crystal & space group & system & method & average volume per atom [Å3/atom] & measured \\
\hline
antiperovskite Co$_3$MgC & - & - & MACE-MPA-0 (machine-learned potential) & 10.7 & - \\
stishovite (SiO$_2$) & P4$_2$/mnm & -2.4% [110] uniaxial strain & non-SCC DFTB (tight binding) & 7.4 & unstrained SiO2 (P42/mnm): volume = 7.77 Å³/atom (diffraction) \\
B82 InNi$_2$ & - & under 6 GPa pressure & r²SCAN & 13.2 & InNi2 (P63/mmc) at ambient pressure: volume = 12.97 Å³/atom (diffraction) \\
tetragonal Sn$_2$GeC & P$\bar{4}$m2 & - & r²SCAN & 21.9 & - \\
trigonal ordered Mg$_{0.125}$Zn$_{0.875}$O & P3m1 & - & rigid-ion Morse (force field) & 11.7 & - \\
monoclinic ordered Sn$_{0.5}$Si$_{0.5}$O$_2$ & Pc & - & LDA & 15.2 & - \\
hexagonal chromium iron nickel phosphide (CrFeNi$_2$P$_2$) & P$\bar{6}$2m & +1.5% (0001) biaxial strain & PET-OMat-S (machine-learned potential) & 11.4 & - \\
Chevrel-type Mo$_6$LuS$_8$ & - & +1.2% (0001) biaxial strain & LDA & 17.2 & - \\
tetragonal cadmium titanium cobalt carbide (CdTiCo$_6$C$_2$) & P4/mmm & - & GGA-PBEsol & 10.5 & - \\
tetragonal lead zirconium niobium oxide (Pb$_2$ZrNbO$_6$) & P4/mmm & - & GGA-PBEsol & 13.7 & - \\
Sn3SSeTe & Cm & - & PET-OMAD-S (machine-learned potential) & 27.5 & - \\
MnSe & R-3m & -1.5% biaxial strain in the (0001) plane & GGA-PBEsol & 18.3 & unstrained MnSe (P63mc): volume = 24.70 Å³/atom (diffraction) \\
monoclinic ordered In$_{0.5}$Ga$_{0.5}$P & Cm & under 1.5 GPa pressure & PBE+D3 & 23.0 & - \\
monoclinic scandium indium gallium arsenide (ScIn$_3$Ga$_2$As$_6$) & Cm & - & GGA-PBEsol & 26.3 & - \\
orthorhombic cobalt palladium silicide (CoPdSi$_2$) & Pmc2$_1$ & - & PET-OMat-S (machine-learned potential) & 13.3 & - \\
monoclinic hafnium titanium vanadium oxide (Hf$_2$TiVO$_8$) & P2 & -1.2% [010] uniaxial strain & GGA-PBEsol & 12.4 & - \\
trigonal ordered Hg$_{0.25}$Zn$_{0.75}$S & P3m1 & +1.5% (0001) biaxial strain & GGA-PBE & 22.2 & - \\
monoclinic ordered Sn$_{2.5}$Si$_{1.5}$C & Cm & - & r²SCAN & 20.8 & - \\
rhombohedral ordered Sc$_{0.5}$Al$_{0.5}$N & R$\bar{3}$m & +1% (0001) biaxial strain & CHGNet 0.3.0+D3(BJ) (machine-learned potential) & 9.7 & - \\
C14 Os$_2$Hf & - & +1.5% [11$\bar{2}$0] uniaxial strain & GGA-PBE & 16.9 & - \\
rhombohedral ordered GaTe$_{0.5}$Se$_{0.5}$ & R3m & - & PBE+D3(BJ) & 27.1 & - \\
8H-ZnS & P6$_3$mc & +1% (10$\bar{1}$0) biaxial strain & Stillinger-Weber (force field) & 19.9 & unstrained ZnS (8-layer polytype, P63mc): volume = 19.71 Å³/atom (diffraction) \\
Au2CuIn & P4/mmm & - & GGA-PBE & 17.5 & - \\
trigonal AgLiB$_2$Ge$_2$ & P$\bar{3}$m1 & - & PET-OMat-S (machine-learned potential) & 14.8 & - \\
Sn2GeTe3 & P-3m1 & -1% uniaxial strain along [0001] & GGA-PBE & 30.7 & - \\
trigonal lanthanum scandium nitride (LaSc$_2$N$_3$) & P$\bar{3}$m1 & - & MACE-MPA-0+D3(BJ) (machine-learned potential) & 13.2 & - \\
trigonal ordered Cd$_{0.75}$Zn$_{0.25}$Se & P3m1 & - & PET-OMat-S (machine-learned potential) & 28.3 & - \\
wurtzite InAs & P63mc & - & GGA-PBEsol & 28.1 & InAs (F-43m): volume = 27.79 Å³/atom (diffraction) \\
trigonal magnesium zinc oxide (MgZn$_5$O$_6$) & P$\bar{3}$m1 & -2% [11$\bar{2}$0] uniaxial strain & GGA-PBE & 10.0 & - \\
InGaO3 & R-3 & - & PET-OMat-S (machine-learned potential) & 11.6 & InGaO3 (P63/mmc): volume = 11.42 Å³/atom (diffraction) \\
hexagonal BN & - & -0.5% (0001) biaxial strain & LDA & 8.7 & unstrained BN (P63/mmc): volume = 9.04 Å³/atom (diffraction) \\
famatinite Cu3SbS4 & I-42m & - & AM05 & 19.1 & volume = 19.49 Å³/atom (diffraction) \\